Simulation summary

DFT-PBE predicts that Zn_Pd in Pd2SrAs2 (P2/m) (1 of 12 replaced) has a DOS within ~0.4 eV of EF of 0.363 states/eV per atom.
DFT-PBEsol gives the (010) surface of MnFe3 (Cmmm) (7.9 Å film) (remark: doubtful) an average distance from each atom to its closest neighbor of 2.366 Å, a separation of the film's two opposite outermost atomic planes of 5.990 Å and a smallest interatomic separation of 2.253 Å.
PET-OMat-S (machine-learned potential) predicts that neutral Ge_S in ordered GeS0.5Te0.5 (Pm) (relative to the pure elements, supercell of 32 atoms) has an energy of formation of 1.25 eV.
LAK gives TiLa3O6 (P-62m) a calculated VBM–CBM gap of 0.00 eV.
DFT (LDA) gives MoCrSi4 (C2/m) a DOS within ~0.4 eV of EF of 0.166 states/eV per atom.
DFT-PBE predicts that Fe_Re in hexagonal rhenium diboride (1 of 8 replaced) has a DOS within ~0.4 eV of EF of 0.235 states/eV per atom.
DFT-PBEsol predicts that strontium (Im-3m) has an average volume per atom of 50.9 A^3/atom. Experiment gives Sr (Fm-3m) a volume of 56.32 Å³/atom (diffraction).
DFT-PBE gives monoclinic strontium chromate (remark: doubtful: it includes the strain energy of another functional's geometry) a formation energy from the elements of -2.35 eV/atom. Measurements on it find a formation enthalpy of -1435 kJ/mol, or -2.479 eV/atom (monoclinic).
DFT-PBE gives ordered Zr0.25Ti0.75N (C2/m) a DOS within ~0.4 eV of EF of 0.419 states/eV per atom.
DFT (r2SCAN) predicts that a neutral O vacancy (next to 1 W) in WMoO6 (P4mm) (32-atom cell) has a maximum host-atom displacement Δr_max of 0.452 Å.
GFN1-xTB (tight binding) gives ordered AlP0.5As0.5 (P-4m2) a maximum phonon frequency at Γ (simulation cell) of 389.3 cm^-1.
DFT-PBEsol predicts that the (010) surface of Cd3Zn2S5 (Cm) (8.1 Å film) has a CBM depth below vacuum of 4.26 eV.
PET-OMAD-S (machine-learned potential) predicts that boron antimonide (110) (F-43m) (film 3.7 angstroms in thickness) has a surface energy σ of 1.07 J m⁻².
DFT-PBEsol gives a sheet of V2TaNbAs4Br4 (remark: doubtful) a work function φ of 4.00 eV.
HSE06@PBE gives neutral Va_Se in a sheet of WSSe (supercell size: 36 atoms) (remark: doubtful) an ionization energy of 6.00 eV.
HSE06@PBE gives a sheet of HfPtS4 (P2/m) (1 layer) (remark: doubtful: the cell's symmetry or starting geometry may have kept it from a lower structure) a calculated VBM–CBM gap of 1.53 eV.
DFT-PBE predicts that ZrSiC2 (10-10) (P6_3mc) (film 8.5 angstroms in thickness) has an ionization energy of 3.11 eV.
DFT-PBEsol gives Fe4Ba2P3Br3 (Amm2) a net magnetic moment μ of 0.87 μB/atom.
DFT-PBEsol gives InBi (P63/mmc) a lattice parameter a of 4.244 Å, a lattice parameter c of 7.702 Å, a density of 8.951 g/cm3, an average distance from each atom to its closest neighbor of 3.116 Å and a smallest interatomic separation of 3.116 Å.
hybrid DFT (HSE06) gives a two-dimensional (2D) nanosheet of ordered GaSe0.5S0.5 (remark: doubtful) an ionization energy of 6.33 eV.
RPBE gives a neutral N interstitial in nitratine (NaNO3) (R-3c) (30-atom cell) a total spin magnetic moment of the cell of 1 μB and a highest spin magnetic moment among all atomic sites of 0.331 μB.
HSEsol gives Ni2CuI6 (C2/m) (remark: not the ground state) a highest spin magnetic moment among all atomic sites of 1.478 μB.
DFT-PBEsol gives the (110) surface of RbInS2 (I-42d) (7.8 Å film) a surface energy σ of 0.36 J m⁻².
DFT-PBEsol predicts that ordered Sc0.5In0.5N (11-20) (R-3m) (film 6.6 angstroms in thickness) has a calculated VBM–CBM gap of 0.33 eV.
WC predicts that WVGe2Si2 (Cmmm) (remark: doubtful: it includes the strain energy of another functional's geometry) has a formation energy from the elements of -0.25 eV/atom.
WC predicts that a two-dimensional (2D) nanosheet of CdCl2-type cobalt chloride (R-3m) (3-layer slab) has a net magnetic moment μ of 1.00 μB/atom.
DFT-PBEsol gives Pb_In in ordered In0.5Ga0.5P0.5Sb0.5 (P3m1) (1 of 9 replaced) an energy of substitution of 0.98 eV.
DFT-PBEsol predicts that ordered Ga0.5Al0.5As (Pmn2_1) has a formation energy from the elements of -0.37 eV/atom.
DFT (r2SCAN) predicts that Na2Se2S (Cmc21) has a ΔH_mix relative to Na2S3 (Cmc21) and Na2Se3 (Cmc21) of 27.05 meV/atom.
BLYP predicts that hexagonal cadmium telluride (10-10) (film 12.1 angstroms in thickness) has a CBM depth below vacuum of 3.92 eV. Measurements on CdTe (F-43m) find an electron affinity of 4.28 eV.
DFT (r2SCAN) predicts that the (110) surface of TiWRu2 (P4/mmm) (12.5 Å film) has a calculated VBM–CBM gap of 0.00 eV.
MACE-MPA-0 (machine-learned potential) gives ordered Mg0.2Zn0.8O (Cm) a Voigt–Reuss–Hill shear modulus of 42.94 GPa, a VRH Young's modulus of 115.8 GPa and a Hill-averaged Poisson ratio of 0.348.